Formula & Symmetry & Case & Functional & Remark & Result & expt. \\
\hline
GaSb (gallium antimonide) & - & (110) facet, film thickness 6.6 Å & HSE06 hybrid DFT & - & ionisation energy 4.98 eV & ionisation energy 4.76 eV (single crystal, (110) face, photoelectric threshold) \\
3C-silicon carbide & F$\bar{4}$3m, cubic & neutral lithium at an interstitial site, 32-atom cell, Si-rich growth conditions & r2SCAN meta-GGA & doubtful & formation energy E$_f$ 2.33 eV & - \\
CdTe$_2$Zn & P3m1, trigonal & (11$\bar{2}$0) facet, film thickness 8.8 Å & DFT (PBE) & - & theoretical minimum direct band gap 1.838 eV & - \\
AlGaP$_2$ & Pmc2$_1$, orthorhombic & - & DFT (PBEsol) & - & a 3.848 angstrom; b lattice parameter 6.661 angstrom; lattice constant c 6.334 angstrom & - \\
As$_2$Ga$_3$P & Imm2, orthorhombic & (010) facet, film thickness 5.9 Å & DFT (PBEsol) & - & γ$_{surf}$ 0.76 J m⁻² & - \\
GeNi$_2$Si & P2$_1$/m, monoclinic & - & DFT (PBEsol) & doubtful: it includes the strain energy of another functional's geometry & heat of formation -0.45 eV/atom & - \\
Ti3In & - & (0001) film, about 7 Å thick, with Ga for the outermost In & DFT (PBE) & - & theoretical band gap E$_g$ 0.00 eV & - \\
monoclinic sodium hydroxide & P2$_1$/m, monoclinic & neutral oxygen-site vacancy, cell size N$_{atoms}$ = 24 & vdW-DF-cx & - & theoretical maximum gap around the Fermi energy 3.593 eV; theoretical HOMO-LUMO gap 3.593 eV & - \\
As$_2$Ga$_3$Sb & I$\bar{4}$m2, tetragonal & (100) facet, film thickness 6.3 Å & DFT (PBE) & - & γ$_{surf}$ 0.54 J m⁻² & - \\
N$_2$TaW & Imm2, orthorhombic & (100) facet, film thickness 8.8 Å & PET-OMat-S (machine-learned potential) & - & γ$_{surf}$ 2.15 J m⁻² & - \\
D022-Ga$_3$Ti & - & (100) facet, film thickness 9.5 Å & DFT (PBEsol) & - & WF 4.44 eV & - \\
CoFeNi & I4mm, tetragonal & - & BLYP & - & magnetization M 1.59 μB per atom & Fe0.3333Co0.3333Ni0.3333 (alloy, Fm-3m): saturation moment per atom 1.7 μB (5 K, SQUID magnetometry) \\
CdCoIrSi & P4mm, tetragonal & (110) facet, film thickness 8.0 Å & DFT (PBEsol) & - & WF 4.77 eV & - \\
C$_3$NbTa$_2$ & C2/m, monoclinic & (100) facet, film thickness 6.7 Å & DFT (PBEsol) & - & density of electronic states g(E) within roughly 0.2 eV on either side of the Fermi level 0.347 states/eV per atom & - \\
α-LiFeO2-type lithium indium oxide & - & (110) facet, film thickness 4.6 Å & TPSS & doubtful: it includes the strain energy of another functional's geometry & γ$_{surf}$ 1.56 J m⁻² & - \\
N$_3$NbTi$_2$ & P$\bar{3}$m1, trigonal & carbon substituting for nitrogen (next to 6 Ti), site fraction 1/12 & DFT (PBE) & - & a 3.039 angstrom; lattice constant c 7.540 angstrom; average distance from the dopant site to its 6 nearest neighbors 2.126 angstrom; volume change per atom 0.490 % & - \\